DFT results

* As3 Li1 O8 in C2/m, no. 12: RPA@r²SCAN formation enthalpy -1.48 eV atom⁻¹
* Cd2Ge2Sb3P in C2: MACE-MPA-0 (machine-learned potential) lowest zone-center optical phonon frequency (negative if imaginary) 31.72 1/cm
* Ag1 La1 Pb1 Se3 in P2_1/m, no. 11: r²SCAN effective mass of electrons 0.57 m₀
* UMn2Sn2 in I4/mmm: r²SCAN (remark: not the ground state) spin polarisation of the electronic states near the Fermi level 53.87 %, maximum spin magnetic moment on a single atom 3.954 Bohr magnetons
* gray arsenic, ε_biax = -1.2% in the (0001) plane: r²SCAN+D3(BJ) lowest zone-center optical phonon frequency (negative if imaginary) 201.0 1/cm
* Cu3 Mg4 Ru1 in P4/mmm, no. 123: r²SCAN volume 15.0 Å3/atom
* Au3 Cu2 Ge1 in Cmmm, no. 65: PBEsol lowest zone-center optical phonon frequency (negative if imaginary) -27.77 1/cm
* Cu8 Fe2 Pt1 in C2/m, no. 12: PBEsol density of states within about 0.4 eV of the Fermi energy 0.535 states/eV per atom, spin polarisation of the electronic states near the Fermi level -36.37 %, maximum spin magnetic moment on a single atom 2.537 Bohr magnetons
* Ga1 Hg1 Sb1 Te1 in R3m, no. 160: PBEsol volume 31.4 Å3/atom
* V2Pb in I4/mmm: r²SCAN ρ_calc 10.30 g/cm3, mean nearest-neighbour (NN) spacing 2.666 angstrom, a-axis lattice constant 3.304 angstrom, lattice parameter c 9.126 angstrom, avg. NN distance at the Pb site (10 neighbors) 2.893 angstrom
* Al3 Ga3 Sb7 Sc1 in R3m, no. 160: PET-OMat-S+D3(BJ) (machine-learned potential) lowest zone-center optical phonon frequency (negative if imaginary) 21.73 1/cm
* cinnabar-type mercury oxide, uniaxial [11-20] strain of +2%, laterally clamped: r²SCAN+D4 calculated Eg 1.79 eV [lab value: unstrained HgO (Pnma): band gap 2.2 eV (at an unstated temperature)]
* Ag8Zr in I4/mmm: SevenNet-l3i5 (machine-learned potential) formation enthalpy 0.02 eV atom⁻¹
* cyclododecasulfur (elemental sulfur), ε_biax = +2.4% in the (010) plane: HSE06+D3(BJ) calculated Eg 3.24 eV [lab value: unstrained S (native sulfur, Fddd): band gap 2.6 eV (approximate)]
* wolframite-type nickel(II) molybdate in P2/c, no. 13, at p = 5 GPa: r²SCAN calculated Eg 1.17 eV [lab value: NiMoO4 (P2/c) at ambient pressure: band gap 1.7 eV (polycrystal, 295 K, optical reflectance edge)]
* Cr3C2 in Cmcm, +2.4% uniaxial strain along [010]: PBEsol density of states within about 0.2 eV of the Fermi energy 0.692 states/eV per atom, ΔE vs. the undeformed cell 6.119 meV/atom, uniaxial tensile stress (negative in compression) 9.643 GPa
* C5H5FAtN in P2_1/m, no. 11: PET-MAD-S 1.6+D3(BJ) (machine-learned potential) (remark: without LO-TO splitting) highest optical phonon frequency at Γ 3215 1/cm
* Ag2 Al1 Cu1 in P4/mmm, no. 123: PBEsol ΘD (elastic) 286.8 K
* C1 N2 V3 W1 in Imm2, no. 44: PET-OMAD-S (machine-learned potential) volume 9.8 Å3/atom
* C20H10Br8O4 in P-1: DD-PBE0 calculated smallest direct gap 4.096 eV
* NpAs (neptunium monoarsenide) in Fm-3m, no. 225: r²SCAN volume 25.4 Å3/atom [lab value: volume 24.67 Å³/atom (diffraction)]
* Ag1 Cu7 in P-6m2, no. 187: WC density of states within about 0.2 eV of the Fermi energy 0.323 states/eV per atom
* NaC (disodium acetylide) in Immm, no. 71: GW (G0W0@HSE06) calculated Eg 6.36 eV
* Fe2NiSn3 in Cmmm: HSE06 calculated Eg 0.00 eV
* FeSi in Pm-3m, -1% uniaxial strain along [001]: LDA density of states within about 0.2 eV of the Fermi energy 0.373 states/eV per atom, ΔE vs. the undeformed cell 1.433 meV/atom, uniaxial tensile stress (negative in compression) -4.499 GPa
* Pd7 Rh1 in Fm-3m, no. 225: SG4 volume 14.4 Å3/atom
* Hg2 Mg1 Se5 Zn2 in R3m, no. 160: r²SCAN+rVV10 formation enthalpy -0.68 eV atom⁻¹
* Pd1 Zn1 in Pmmn, no. 59: PBEsol volume 14.0 Å3/atom [lab value: Pd1 Zn1 (P4/mmm): volume 14.06 Å³/atom (diffraction)]
* As1 B4 Bi1 Sb2 in Amm2, no. 38: B3PW91 calculated Eg 1.62 eV
* Ag1 As3 Ge2 in Imm2, no. 44: mBEEF (remark: doubtful: it includes the strain energy of another functional's geometry) formation enthalpy -0.01 eV atom⁻¹
* Ag2 Co1 Cu2 in I4/mmm, no. 139: mTASK magnetic moment 0.38 Bohr magnetons per atom
* Al1 Cu2 Se4 Tl1 in Aem2, no. 39: PBEsol volume 23.3 Å3/atom